Calculated properties

At the SevenNet-0 (machine-learned potential) level, strontium orthoplumbate [Cmce] shows a volume of 16.7 Å³/atom. Experimentally, Sr2PbO4 (Pbam) has a volume of 15.47 Å³/atom (diffraction).

At the MS0 level, CaCuP [P63/mmc] shows a volume of 18.6 Å³/atom.

At the PET-OMAD-S (machine-learned potential) level, ScPtAs [F-43m] shows a volume of 18.9 Å³/atom.

According to WC, K2TiRuC6 [Fm-3m] has a volume of 13.6 Å³/atom.

At the DFT (PBEsol) level, chalcopyrite-type ZGP (+2.4% biaxial strain in the (001) plane) shows a volume of 20.1 Å³/atom. Experiment gives unstrained ZnGeP2 (I-42d) a volume of 20.05 Å³/atom (diffraction).

At the DFT (r2SCAN) level, rhodium aluminide [P42/mmc] shows a volume of 14.0 Å³/atom.

At the SevenNet-0+D3(BJ) (machine-learned potential) level, yttrium orthoscandate [Imma] (at 15 GPa) shows a volume of 11.6 Å³/atom.

According to hybrid DFT (HSE06), TiW2C2 [Immm] has a volume of 11.6 Å³/atom.

At the DFT (r2SCAN) level, MgRuIrSn [Imm2] shows a volume of 15.5 Å³/atom.

According to MACE-MPA-0 (machine-learned potential), H4SnNBr3 [R3] has a volume of 23.3 Å³/atom.

According to rev-vdW-DF2, 1T-hafnium disulphide [P-3m1] has a volume of 22.1 Å³/atom.

At the EAM (force field) level, AgAl7 [Pmmm] shows a volume of 16.6 Å³/atom.